Cu2CdGeSe2S2 (Fmm2), 1 + 1 superlattice
functional: PET-OMAD-S (machine-learned potential)
shear modulus (VRH average): 24.03 GPa
Hill Young's modulus EH: 64.63 GPa
maximum phonon frequency at Γ (simulation cell): 332.9 1/cm
VRH Poisson's ratio: 0.344
longitudinal wave speed cL in a polycrystal: 4.370 km/s
vt (polycrystal): 2.128 km/s

tetragonal MnSnNi6 (P4/mmm), superlattice with 2/2 periodicity
functional: WC
electronic density of states near the Fermi level (within about 0.4 eV): 0.990 states/eV per atom
spin polarization ratio near the Fermi energy: 7.19 %
largest local spin magnetic moment μ_spin: 3.176 μB

orthorhombic Zr4MnFeZn2 (Pmma), superlattice with 2/2 periodicity
functional: GGA-PBEsol
optical reflectivity at a wavelength of 589 nm: 55.71 %
refractive index n (λ = 589 nm): 3.391
imaginary refractive index (589 nm): 3.368
refractive index n (λ = 193 nm): 1.162
imaginary refractive index (193 nm): 2.222

orthorhombic ZrTiNi4 (Cmmm)
functional: vdW-DF-cx
electronic density of states near the Fermi level (within about 0.4 eV): 0.951 states/eV per atom

LaTaFeSn2 (Cmmm), 2 + 2 superlattice
functional: GGA-PBEsol
volume: 22.4 Å3/atom

tetragonal Ba2SnPbO6 (P4/mmm), superlattice with 1/1 periodicity
functional: r²SCAN
electronic density of states near the Fermi level (within about 0.4 eV): 0.226 states/eV per atom

monoclinic BaSrCoGe (Pm), superlattice with 2/2 periodicity
functional: PET-OMat-S (machine-learned potential)
volume: 33.7 Å3/atom

orthorhombic AlGaSSe2 (Pmm2), superlattice with 2/2 periodicity
functional: HSE
mass per unit volume: 3.441 g/cm^3
⟨dNN⟩: 2.297 Å
lattice parameter a: 6.999 Å
b-axis lattice constant: 6.999 Å
cell parameter along the c axis: 11.30 Å
Ga–neighbour distance averaged over the 4 closest atoms: 2.398 Å

cubic W3Pb (Pm-3n)
functional: optPBE-vdW
optical reflectivity at a wavelength of 589 nm: 57.46 %
refractive index n (λ = 589 nm): 4.760
imaginary refractive index (589 nm): 3.403
refractive index n (λ = 193 nm): 2.081
imaginary refractive index (193 nm): 2.838

V4InGaC2 (P-6m2), 1 + 1 superlattice
functional: GGA-PBEsol
electronic density of states near the Fermi level (within about 0.4 eV): 0.608 states/eV per atom

orthorhombic ZrTiSi2 (Pmn2_1)
functional: WC
calculated Eg: 0.00 eV

tetragonal Ta2WMn (P4/mmm)
functional: SevenNet-0 (machine-learned potential)
volume: 15.7 Å3/atom

tetragonal Ti2ON (P4/mmm)
functional: DFT-LDA
electronic density of states near the Fermi level (within about 0.4 eV): 0.553 states/eV per atom

tetragonal YbPdPtPb (P4/mmm), superlattice with 2/2 periodicity
functional: rVV10+SOC
formation energy from the elements: -0.51 eV atom⁻¹

Cd2In2BiSbSe2 (Pm), 1 + 1 superlattice
functional: MVS
effective mass of electrons: 0.09 m0

chalcopyrite copper aluminum disulfide
functional: r2SCANh
calculated Eg: 3.03 eV
experiment: band gap = 3.49 eV (chalcopyrite, direct)

orthorhombic CsAuHgTeSe (Aem2), superlattice with 1/1 periodicity
functional: PET-OMat-S (machine-learned potential)
volume: 37.0 Å3/atom

zinc metastannate (ZnSnO3), two-dimensional crystal
functional: HSE12s
calculated smallest valence-to-conduction band gap at the same k-point: 0.485 eV

tetragonal SiS2 (I-42d)
functional: r²SCAN
formation energy from the elements: -0.76 eV atom⁻¹
experiment: SiS2 (Ibam): formation enthalpy = -250 kJ/mol (298 K, thermochemical tables)

cubic TaFe4Zn (F-43m)
functional: r²SCAN
remark: doubtful
formation energy from the elements: 0.01 eV atom⁻¹

orthorhombic TaCo2 (Cmmm)
functional: GGA-PBEsol
formation energy from the elements: -0.27 eV atom⁻¹

tetragonal MnIrPt2 (P4/mmm)
functional: GGA-PBEsol
remark: not the ground state
formation energy from the elements: -0.20 eV atom⁻¹

tetragonal CaMgGeSiN4 (I-4), superlattice with 1/1 periodicity
functional: HSE
volume: 11.7 Å3/atom

monoclinic Cd2TeSSe4 (C2/m), superlattice with 1/1 periodicity
functional: DFT-LDA
formation energy from the elements: -0.17 eV atom⁻¹